Simulation summary

[DFT (PBEsol)] SiGeO4 in C2221: V/N = 14.5 A^3/atom
[DFT (r2SCAN)] IrPt₇ intermetallic in Cmmm, #65: average DOS within approximately ±0.4 eV of the Fermi level = 1.391 states/eV per atom
[revTPSS] 2H-S₂W in P6₃/mmc, #194, neutral S vacancy, calculated in a cell of 24 atoms: calculated largest eigenvalue gap in the neighborhood of the Fermi level = 0.397 eV, calculated HOMO-LUMO gap = 0.397 eV; vs experiment: undoped S2W (P63/mmc): band gap 1.35 eV (indirect)
[MACE-MPA-0 (machine-learned potential)] Ru7Ir3 in P3m1: Voigt–Reuss–Hill shear modulus = 211.8 GPa, E_VRH = 535.7 GPa, elastic stiffness c11 = 716.3 GPa, elastic stiffness c12 = 240.1 GPa, elastic stiffness c13 = 218.9 GPa, elastic stiffness c33 = 631.2 GPa
[DFT (PBE)] zinc-blende GaBi in F-43m, (110) surface, 6.7 Å film (remark: doubtful: it includes the strain energy of another functional's geometry): surface energy per unit area = 0.33 J/m^2
[DFT (r2SCAN)] N₈NbO₈SbTa₆ in P1, #1: ρ = 7.872 g/cc, average nearest-neighbor distance ⟨d_NN⟩ = 1.941 angstrom, cell parameter a = 6.806 angstrom, unit-cell edge length b = 7.740 angstrom, unit-cell parameter c = 7.772 angstrom, average distance from Nb to its 6 nearest neighbors = 2.039 angstrom
[DFT (PBE)] Mg₂Sn₂As₃ (magnesium tin arsenide) in R3m, #160, (112̄0)-oriented surface, 10.1-Å-thick slab: average nearest-neighbor distance ⟨d_NN⟩ = 2.655 angstrom, slab thickness between the outermost nuclei = 8.710 angstrom, shortest interatomic contact = 2.563 angstrom
[PBE+D3] ordered ZnS₀.₆Se₀.₄ in Cm, #8 (remark: doubtful: it includes the strain energy of another functional's geometry): formation energy from the elements = -0.80 eV/atom
[r²SCAN+rVV10] InTe (indium telluride) in P6₃/mmc, #194: V/N = 36.1 A^3/atom; vs experiment: InTe (Fm-3m): volume 29.22 Å³/atom (diffraction)
[DFT (PBE)] InAl₂N₃ (indium aluminum nitride) in P3m1, #156: cell parameter a = 3.268 angstrom, unit-cell parameter c = 16.02 angstrom
[PET-OMat-S+D3(BJ) (machine-learned potential)] ordered AlP₀.₆Sb₀.₄ in I4̄m2, #119, (100)-oriented surface, 8.1-Å-thick slab: surface energy per unit area = 0.88 J/m^2
[DFT (PBEsol)] ordered Sn₀.₅Si₀.₂₅Ge₀.₂₅O₂ in Immm, #71: longitudinal sound speed in the polycrystalline material = 7.797 km/s, transverse acoustic velocity v_T in polycrystalline form = 4.300 km/s, Debye temperature from elastic constants = 654.2 K
[DFT (PBEsol)] Zr2MoW3N6 in Cm: average DOS within approximately ±0.4 eV of the Fermi level = 0.293 states/eV per atom, formation energy referenced to the Cmc21 phases of ZrMo₂N₃ and ZrW₂N₃ = -2.448 meV/atom
[DFT (PBEsol)] Pt2Si in I4/mmm: average DOS within approximately ±0.2 eV of the Fermi level = 0.252 states/eV per atom, ⟨v_F⟩ = 10.58 10⁵ m/s
[revTPSS] Mg2SnSiN4 in I-4, neutral Sn-on-Mg antisite (site 1 of 2), 32-atom cell: calculated largest eigenvalue gap in the neighborhood of the Fermi level = 1.443 eV, calculated HOMO-LUMO gap = 0.072 eV
[PW91] CsCl-type AlNi, (110)-oriented surface, 10.2-Å-thick slab: average DOS within approximately ±0.2 eV of the Fermi level = 0.502 states/eV per atom
[DFT (PBE)] L10 AlTi: cell parameter a = 2.820 angstrom, unit-cell parameter c = 4.076 angstrom, ρ = 3.834 g/cc, average nearest-neighbor distance ⟨d_NN⟩ = 2.820 angstrom, shortest interatomic contact = 2.820 angstrom; vs experiment: AlTi (tetragonal P4/mmm): a = 2.831, c = 4.067 Å (phase in multiphase Ta-doped Ti-Al alloy, XRD Rietveld refinement); AlTi (γ, P4/mmm): density 3.7 g/cm³
[PBE+D3(BJ)] Re2S3Se in Pm, P substituting for Se, 1 in 4: substitution energy E_sub = 0.16 eV
[DFT (r2SCAN)] AlBiGaInSb₄ in I4̄, #82 (remark: doubtful: the cell and its end members may not have kept one structure): formation energy referenced to the I4̄2m phases of In₂GaAlSb₄ and Bi₂GaAlSb₄ = 22.54 meV/atom
[TPSS] Hf₄N₃ (hafnium nitride) in R3m, #160 (remark: doubtful: the average over energy may be far from the value at the Fermi level itself, and can even change the other way): average DOS within approximately ±0.4 eV of the Fermi level = 0.419 states/eV per atom
[DFT (PBEsol)] CGe₃Si₂ in Imm2, #44, (100)-oriented surface, 7.2-Å-thick slab: surface energy per unit area = 0.99 J/m^2
[RPBE] LiAg2 in P-3m1, (0001) surface, 20.5 Å film: average DOS within approximately ±0.2 eV of the Fermi level = 0.294 states/eV per atom
[DFT (PBEsol)] Mg₂CdZn₃O₆ (magnesium cadmium zinc oxide) in Cm, #8, La substitutional on Mg (site 2 of 2), 1/6 substitution: calculated largest eigenvalue gap in the neighborhood of the Fermi level = 1.040 eV, calculated HOMO-LUMO gap = 0.000 eV
[DFT (r2SCAN)] RhPt intermetallic in R3̄m, #166: cell parameter a = 2.741 angstrom, unit-cell parameter c = 13.39 angstrom
[DFT (PBE)] Li₃Mg₂ intermetallic in P1̄, #2, neutral Mg vacancy, Li-rich environment, 35 atoms per supercell: E_f = 0.63 eV
[PBE0@PBE] Ga₄In₂S₅Se in Cm, #8, freestanding sheet, number of layers: 2: calculated minimum direct band gap = 3.067 eV
[DFT (PBE)] Zr2Si in I4/mcm, (101) surface, 6.2 Å film: average DOS within approximately ±0.2 eV of the Fermi level = 1.048 states/eV per atom
[DFT (PBE)] MnFeNi₂ intermetallic in P4/mmm, #123 (remark: doubtful): average DOS within approximately ±0.4 eV of the Fermi level = 1.213 states/eV per atom, degree of spin polarisation around E_F = 5.13 %
[DFT (PBEsol)] AlScO3 in R32: calculated band-gap energy = 4.36 eV
[DFT (PBE)] ordered Ga₀.₅Al₀.₅As in P3m1, #156, Cd substitutional on Ga (site 3 of 3), 1/9 substitution (remark: doubtful: it includes the strain energy of another functional's geometry): substitution energy E_sub = 1.11 eV
[DFT (PBEsol)] Mo₃Ag intermetallic in P2/m, #10, neutral N interstitial, calculated in a cell of 24 atoms: average DOS within approximately ±0.4 eV of the Fermi level = 0.693 states/eV per atom
[DFT (PBE)] TaCu intermetallic in R3̄m, #166, (112̄0)-oriented surface, 9.8-Å-thick slab: WF = 3.76 eV